compound, space group, system, method, ionization potential [eV], measured
Cd2SnO4, -, "(010) film, about 10 Å thick, with Zn for the outermost Cd", PBEsol, 6.8, -
GaAl2As2P, Cm, "(010) surface, 4.0 Å film", AM05, 5.6, -
Ga2Al3P2As3, R3m, "(11-20) surface, 7.9 Å film", PBE, 5.4, -
tungsten sulfide WS2, P6_3/mmc, "freestanding sheet, layer number N = 1", r2SCAN+rVV10, 5.9, "WS2 (R3m): ionisation energy = 5.74 eV (film, 1 layer)"